Computed values

Compound  Space group  System  Functional  Remark  Result  experiment
Mg3Zn2Cd3Se8  Pm  -  PET-OMat-S (machine-learned potential)  -  modulus of rigidity (Hill average) 17.95 GPa; isotropic Young's modulus in the Voigt–Reuss–Hill (VRH) scheme 47.71 GPa; Hill-averaged Poisson ratio 0.329; longitudinal acoustic velocity (polycrystalline average) 3.966 km s⁻¹; polycrystalline transverse sound velocity 2.001 km s⁻¹; Debye temperature ΘD from the average sound velocity 222.2 K  -
TiTaSi2  P-6m2, hexagonal  -  MACE-MPA-0 (machine-learned potential)  -  modulus of rigidity (Hill average) 33.74 GPa; isotropic Young's modulus in the Voigt–Reuss–Hill (VRH) scheme 92.68 GPa; Hill-averaged Poisson ratio 0.374; longitudinal acoustic velocity (polycrystalline average) 4.674 km s⁻¹; polycrystalline transverse sound velocity 2.100 km s⁻¹; Debye temperature ΘD from the average sound velocity 283.0 K  -
ordered Si0.5Ge0.5  R3, rhombohedral  -  GFN1-xTB (tight binding)  -  modulus of rigidity (Hill average) 40.71 GPa; isotropic Young's modulus in the Voigt–Reuss–Hill (VRH) scheme 100.8 GPa; single-crystal elastic constant C11 127.1 GPa; single-crystal elastic constant C12 39.27 GPa; single-crystal elastic constant C13 38.04 GPa; single-crystal elastic constant C33 96.38 GPa  -
zinc-blende GaP  F-43m  -  PBE+D3(BJ)  -  modulus of rigidity (Hill average) 50.28 GPa; isotropic Young's modulus in the Voigt–Reuss–Hill (VRH) scheme 126.2 GPa; single-crystal elastic constant C11 132.3 GPa; single-crystal elastic constant C12 62.98 GPa; single-crystal elastic constant C44 64.53 GPa  shear modulus 58 GPa (zincblende, isotropic polycrystal average), Young's modulus 142.9 GPa (zincblende, isotropic polycrystal average), C11 140.5 GPa (quoted from Yogurtcu et al. 1981), C12 62 GPa, C44 70.33 GPa (single crystal, 300 K)
CuAu-ordered In0.5Ga0.5Sb  -  -  PBE  doubtful  modulus of rigidity (Hill average) 21.44 GPa; isotropic Young's modulus in the Voigt–Reuss–Hill (VRH) scheme 54.63 GPa; single-crystal elastic constant C11 69.46 GPa; single-crystal elastic constant C12 21.25 GPa; single-crystal elastic constant C13 29.48 GPa; single-crystal elastic constant C33 62.79 GPa  -
zinc-blende InSb  F-43m  -  PBEsol  -  modulus of rigidity (Hill average) 20.07 GPa; isotropic Young's modulus in the Voigt–Reuss–Hill (VRH) scheme 51.78 GPa; single-crystal elastic constant C11 59.12 GPa; single-crystal elastic constant C12 32.04 GPa; single-crystal elastic constant C44 26.13 GPa; Hill-averaged Poisson ratio 0.290  shear modulus 22.1 GPa (isotropic average of measured elastic constants), Young's modulus 61.9 GPa (zincblende, isotropic polycrystal average), C11 67.2 GPa (ZnS type, single crystal, adiabatic), C12 36.7 GPa (zincblende, 298 K), C44 30.27 GPa, Poisson's ratio 0.298 (isotropic average of measured elastic constants)
HfSSe  P3m1  -  optB88-vdW  -  modulus of rigidity (Hill average) 25.55 GPa; isotropic Young's modulus in the Voigt–Reuss–Hill (VRH) scheme 62.91 GPa; single-crystal elastic constant C11 134.1 GPa; single-crystal elastic constant C12 27.46 GPa; single-crystal elastic constant C13 11.41 GPa  -
AlGa2N3  Imm2, orthorhombic  P = 8 GPa  r2SCAN  -  modulus of rigidity (Hill average) 118.0 GPa; isotropic Young's modulus in the Voigt–Reuss–Hill (VRH) scheme 302.6 GPa; Hill-averaged Poisson ratio 0.282; longitudinal acoustic velocity (polycrystalline average) 8.488 km s⁻¹; polycrystalline transverse sound velocity 4.673 km s⁻¹  -
ScAlGaN3  Cm  -  SevenNet-l3i5 (machine-learned potential)  -  modulus of rigidity (Hill average) 68.51 GPa; isotropic Young's modulus in the Voigt–Reuss–Hill (VRH) scheme 180.2 GPa; Hill-averaged Poisson ratio 0.315; longitudinal acoustic velocity (polycrystalline average) 7.839 km s⁻¹; polycrystalline transverse sound velocity 4.073 km s⁻¹; Debye temperature ΘD from the average sound velocity 587.8 K  -
Sr2NbZrO6  P4/mmm, tetragonal  -  MACE-MPA-0 (machine-learned potential)  -  modulus of rigidity (Hill average) 77.58 GPa; isotropic Young's modulus in the Voigt–Reuss–Hill (VRH) scheme 200.1 GPa; Hill-averaged Poisson ratio 0.290; longitudinal acoustic velocity (polycrystalline average) 7.015 km s⁻¹; polycrystalline transverse sound velocity 3.816 km s⁻¹; Debye temperature ΘD from the average sound velocity 523.5 K  -
cubic perovskite RbGeI3  -  -  RPBE  -  modulus of rigidity (Hill average) 8.63 GPa; isotropic Young's modulus in the Voigt–Reuss–Hill (VRH) scheme 21.78 GPa; single-crystal elastic constant C11 33.32 GPa; single-crystal elastic constant C12 6.25 GPa; single-crystal elastic constant C44 6.33 GPa  -
HfTa3O8  C2/m, monoclinic  -  SevenNet-l3i5 (machine-learned potential)  -  modulus of rigidity (Hill average) 68.02 GPa; isotropic Young's modulus in the Voigt–Reuss–Hill (VRH) scheme 186.4 GPa; Hill-averaged Poisson ratio 0.370; longitudinal acoustic velocity (polycrystalline average) 5.858 km s⁻¹; polycrystalline transverse sound velocity 2.660 km s⁻¹; Debye temperature ΘD from the average sound velocity 387.6 K  -
In2GaN3  Cm  -  PBE  -  modulus of rigidity (Hill average) 65.01 GPa; isotropic Young's modulus in the Voigt–Reuss–Hill (VRH) scheme 167.9 GPa; Hill-averaged Poisson ratio 0.291; theoretical Vickers hardness (Hv, empirical model) 9.817 GPa; longitudinal acoustic velocity (polycrystalline average) 5.826 km s⁻¹; polycrystalline transverse sound velocity 3.162 km s⁻¹  -
Mg2Pt  P6222  -  SevenNet-l3i5 (machine-learned potential)  -  modulus of rigidity (Hill average) 20.11 GPa; isotropic Young's modulus in the Voigt–Reuss–Hill (VRH) scheme 55.52 GPa; single-crystal elastic constant C11 111.1 GPa; single-crystal elastic constant C12 63.04 GPa; single-crystal elastic constant C13 57.12 GPa; single-crystal elastic constant C33 118.3 GPa  -
WCoAl10  R-3, rhombohedral  -  PET-OMat-S (machine-learned potential)  -  modulus of rigidity (Hill average) 60.41 GPa; isotropic Young's modulus in the Voigt–Reuss–Hill (VRH) scheme 154.3 GPa; single-crystal elastic constant C11 186.8 GPa; single-crystal elastic constant C12 64.80 GPa; single-crystal elastic constant C13 77.38 GPa; single-crystal elastic constant C33 232.9 GPa  -
InGa5As3Bi3  P3m1, trigonal  -  PET-OMat-S+D3(BJ) (machine-learned potential)  -  modulus of rigidity (Hill average) 22.64 GPa; isotropic Young's modulus in the Voigt–Reuss–Hill (VRH) scheme 58.83 GPa; single-crystal elastic constant C11 80.64 GPa; single-crystal elastic constant C12 39.20 GPa; single-crystal elastic constant C13 25.83 GPa; single-crystal elastic constant C33 96.49 GPa  -